{"compound": "B2 YIr", "space_group": "Pm-3m", "method": "r2SCAN", "cell volume per atom [Å^3/atom]": 19.9, "observed": "volume 19.65 Å³/atom (diffraction)"}
{"compound": "triclinic gallium tin tungsten fluoride Ga7Sn8WF40", "space_group": "P-1", "method": "r2SCAN", "cell volume per atom [Å^3/atom]": 14.1}
{"compound": "monoclinic ordered In0.25Ga0.75N", "space_group": "Cm", "method": "r²SCAN+rVV10", "cell volume per atom [Å^3/atom]": 12.3}
{"compound": "tetragonal intermetallic Na5Au4Zn4", "space_group": "I4/m", "method": "r2SCAN", "cell volume per atom [Å^3/atom]": 21.0}
{"compound": "hexagonal aluminum zirconium nitride AlZr3N2", "space_group": "P63/mmc", "method": "r²SCAN+rVV10", "cell volume per atom [Å^3/atom]": 14.8}
{"compound": "SrY15Au16", "space_group": "Fm-3m", "method": "r2SCAN", "cell volume per atom [Å^3/atom]": 23.3}
{"compound": "rhombohedral nickel scandium aluminum fluoride NiSc8Al7F48", "space_group": "R-3", "method": "r2SCAN", "cell volume per atom [Å^3/atom]": 13.0}
{"compound": "trigonal lithium hafnium nitride Li2HfN2", "space_group": "P-3m1", "method": "r2SCAN", "cell volume per atom [Å^3/atom]": 9.9}
{"compound": "tetragonal tantalum chromium boride Ta2CrB2", "space_group": "P4/mbm", "method": "r2SCAN", "cell volume per atom [Å^3/atom]": 11.3}
{"compound": "monoclinic zinc palladium scandium oxide Zn8PdSc15O32", "space_group": "C2/m", "method": "r2SCAN", "cell volume per atom [Å^3/atom]": 11.8}
{"compound": "CaHo2Te2Se2", "space_group": "P2/m", "method": "r²SCAN+rVV10", "cell volume per atom [Å^3/atom]": 30.9}
{"compound": "monoclinic tin telluride Sn5Te7", "space_group": "C2/m", "method": "PBEsol", "cell volume per atom [Å^3/atom]": 31.3}